Calculated properties

WC-type MoN (P-6m2) / DFT-LDA / volume per atom: 9.8 Å³/atom; vs measured: MoN (P63mc): volume = 10.01 Å³/atom (diffraction)
cubic CsRbTeI₆ (F4̄3m) / GGA-PBEsol / volume per atom: 43.0 Å³/atom
tetragonal Hg₅S₂SeTe₂ (I4mm) / GGA-PBE / volume per atom: 25.5 Å³/atom
hexagonal Zr₂PbO₃ (P6̄m2) / MACE-MPA-0 (machine-learned potential) (remark: doubtful: it relaxed to a cell whose proportions differ from the given one's by over 8%; without LO-TO splitting) / top zone-centre optical mode: 437 1/cm
hexagonal ZrC (P6₃mc) / GGA-PBEsol / volume per atom: 14.6 Å³/atom; vs measured: ZrC (Fm-3m): volume = 12.98 Å³/atom (298 K, diffraction)
trigonal MgNi₂O₃ (P3̄m1), -3% (0001) biaxial strain, out-of-plane dimension fixed / PET-OMat-S (machine-learned potential) / elastic strain energy: 22.89 meV per atom / mean biaxial stress (tension positive): -13.89 GPa
Ba2TiSnO6 (P4mm), -1% biaxial strain in the (001) plane / PET-MAD-S 1.6 (machine-learned potential) / volume per atom: 13.4 Å³/atom
monoclinic AgAsO₃ (C2/c), applied [100]–[010] shear of +5.4% / GGA-PBE / calculated band gap: 0.77 eV
monoclinic GeSi₂O₆ (C2), uniaxial strain ε = -0.8% along [001] / HSE06@PBE / calculated band gap: 6.50 eV
monoclinic W₂V₂S₃Se₅ (Pm) / optB88-vdW (remark: doubtful: it includes the strain energy of another functional's geometry) / formation energy: -0.75 eV/atom
rutile TiO2 (P42/mnm) / GGA-PBEsol (remark: without LO-TO splitting) / top zone-centre optical mode: 793 1/cm; vs measured: highest zone-centre phonon = 826 cm⁻¹ (rutile, Raman-active B2g mode)
PbGeSi14 (P-42m) / TASK / calculated lowest direct band-gap energy E_dir: 0.377 eV
L10 NiFe, uniaxial strain ε = -0.5% along [100] / GGA-PBE / D(E) averaged from about 0.2 eV below to about 0.2 eV above EF: 0.629 states/eV per atom / average band velocity magnitude at EF: 4.534 10⁵ m/s / spin polarization near EF: -45.97 % / highest spin moment of any atom: 2.650 μB / elastic strain energy: 0.331 meV per atom / applied uniaxial stress (σ > 0 for tension): -1.575 GPa; vs measured: unstrained NiFe (alloy, Fm-3m): ordered moment = 2.6 μB (for Fe, neutron diffuse scattering)
T-phase BiFeO₃ / WC (remark: not the ground state) / calculated band gap: 0.00 eV
tetragonal NaSr₂SiI (P4mm), uniaxial strain ε = -1% along [001] / GGA-PBEsol / elastic strain energy: 0.431 meV per atom / applied uniaxial stress (σ > 0 for tension): -0.269 GPa
monoclinic NaCrO₂ (C2/m), -3% isotropic strain within the (001) plane / mBJ / reciprocal of the direction-averaged inverse hole effective mass: 3.073 m0 / highest spin moment of any atom: 2.707 μB